DFT results

Within PET-OMat-S (machine-learned potential), Zr3Rh2PdAl3 [P-62m, #189] is found to have a stiffness matrix element C44 of 78.09 GPa, a polycrystalline Poisson's ratio ν (Hill average) of 0.339, an isotropic aggregate VP of 5.336 km s⁻¹, an isotropic aggregate VS of 2.634 km s⁻¹ and a θD from elastic constants of 338.9 K.
Hf5N4 [I4/m, #87] (-2.4% biaxial strain in the (110) plane) was studied in mBEEF (remark: doubtful: the k-mesh, or the interpolation on it, may be too coarse), where its near-Fermi-level density of states (DOS, window half-width ≈ 0.2 eV) equals 0.437 states/eV per atom.
Within DFT (PBEsol), PtNi4 [I4/m, #87] (+2.4% biaxial strain in the (001) plane) is found to have an a of 5.779 angstrom, a length of lattice vector c of 3.465 angstrom, a mass density of 12.34 g/cc, a mean nearest-neighbour (NN) spacing of 2.496 angstrom, a shortest Ni–neighbor distance in the first coordination shell of 2.483 angstrom and a maximum first-shell bond length around nickel of 2.637 angstrom.
Ga2NSb [P3m1] (at 10 GPa) was studied in PET-OMat-S (machine-learned potential), where its average volume per atom equals 17 A^3/atom.
ordered PbS0.2Se0.4Te0.4 [R3m, #160] was studied in hybrid DFT (HSE06) (remark: doubtful: it includes the strain energy of another functional's geometry), where its total energy minus that of the R-3m configuration in which 29% of pairs are unlike equals 0.347 meV atom⁻¹.
Within DFT (r2SCAN), Lu3NbO7 [Pnma] is found to have a computed minimum vertical band gap of 3.243 eV. Measurements on Lu3NbO7 (alloy, Fm-3m) find a band gap of 3.8 eV (absorption edge in optical transmission).
Within DFT (r2SCAN), Gd3NbO7 [C2221] (at 10 GPa) is found to have a maximum atom-resolved spin moment of 6.743 μ_B.
La3Pt2Ge2 [Immm, #71] was studied in hybrid DFT (HSE06), where its average volume per atom equals 25 A^3/atom.
Ba2Pd6GaAs [R-3m, #166] (-1.5% uniaxial strain along [0001]) was studied in DFT (PBEsol) (remark: doubtful: the average over energy may be far from the value at the Fermi level itself, and can even change the other way), where its near-Fermi-level density of states (DOS, window half-width ≈ 0.2 eV) equals 0.312 states/eV per atom.
ordered ReSe0.75Te1.25 [Cm, #8] was studied in r2SCAN+rVV10, where its mass density equals 9.555 g/cc, its mean nearest-neighbour (NN) spacing equals 2.579 angstrom, its a equals 28.20 angstrom, its unit-cell parameter b equals 3.292 angstrom, its length of lattice vector c equals 6.215 angstrom and its conventional-cell β equals 102.7 °.
Nb2Pb [I4/mmm, #139] was studied in DFT (r2SCAN), where its mass density equals 10.95 g/cc, its mean nearest-neighbour (NN) spacing equals 2.919 angstrom, its a equals 3.585 angstrom, its length of lattice vector c equals 9.279 angstrom and its ⟨d⟩ from the Pb site to its 10 NNs equals 3.015 angstrom.
ordered Hg0.2Zn0.8Se0.8Te0.2 [R3m, #160] was studied in MACE-MPA-0+D3(BJ) (machine-learned potential), where its formation energy equals -0.5 eV atom⁻¹.